Computed values

[PBEsol] Cd3SnSeTe3 in R3m, No. 160: theoretical electronic band gap = 0.21 eV
[LDA] Ga6AsSb5 in C222, No. 21: theoretical electronic band gap = 0.00 eV
[r²SCAN] Al8Fe4La in I4/mmm, No. 139, at 5 GPa: compression modulus = 132 GPa
[PET-OMat-S (machine-learned potential)] Cu2NaKS2 in Cm, No. 8: atomic volume = 20.3 Å³/atom
[r²SCAN] NaCl-type cadmium(II) telluride: atomic volume = 28.2 Å³/atom [lab value: CdTe (F-43m): volume 34.01 Å³/atom (diffraction)]
[rev-vdW-DF2] dimercury sulfate (Hg2SO4) in P2/c, No. 13, +2.4% equibiaxial strain in (001): theoretical electronic band gap = 1.70 eV
[PBE0] Sc6TeO12 in R-3, No. 148: onset of the high-absorption region (α ≥ 10/μm) = 7.105 eV, reflectance at 589 nm = 10.39 %, index of refraction n for 589 nm light = 1.951, 589 nm extinction coefficient = 0.000, index of refraction n for 193 nm light = 2.448, 193 nm extinction coefficient = 0.073
[r²SCAN] PtRh5 in P-62m, No. 189, using the Pd5Pt cell parameters: compression modulus = 189 GPa